LDA gives orthorhombic SnS [Pnma, #62] a volume of 23 Å³/atom. Experimentally, SnS (Pnma) has a volume of 24.54 Å³/atom (diffraction).

GFN1-xTB (tight binding) gives Ti3CN2 [C2/m] (Immm order) a volume of 9 Å³/atom.

PBE predicts that rhombohedral Mg3Zn4O7 [R3m, #160] (+1% biaxial strain in the (11-20) plane) has a volume of 12 Å³/atom.

MACE-MPA-0 (machine-learned potential) gives cubic SnSiO4 [F-43m, #216] (at 1 GPa) a volume of 23 Å³/atom.

r2SCAN+D3(BJ) gives orthorhombic TiGeO4 [Cmmm, #65] a volume of 10 Å³/atom.

PET-OMAD-S (machine-learned potential) predicts that hexagonal HfSiC2 [P63mc, #186] has a volume of 13 Å³/atom.

PBE gives monoclinic Hf2ZrTiO8 [Cm, #8] a volume of 11 Å³/atom.

PET-OMat-S (machine-learned potential) predicts that α-V2O5 (remark: doubtful: it relaxed to a cell whose proportions differ from the given one's by over 8%) has a volume of 14 Å³/atom. Experimentally, V2O5 (Pmmn) has a volume of 12.80 Å³/atom (292 K, diffraction).

PET-OMat-S (machine-learned potential) predicts that tetragonal ZrMn4Al8 [I4/mmm, #139] (at 4 GPa) has a volume of 14 Å³/atom.

PBEsol predicts that trigonal Pb2MgSe2Te [P-3m1, #164] has a volume of 27 Å³/atom.

rigid-ion Morse (force field) predicts that monoclinic MgZnO2 [Pm, #6] (+2% biaxial strain in the (010) plane) has a volume of 12 Å³/atom.

PBEsol gives rhombohedral Rh2Pt [R32, #155] a volume of 14 Å³/atom.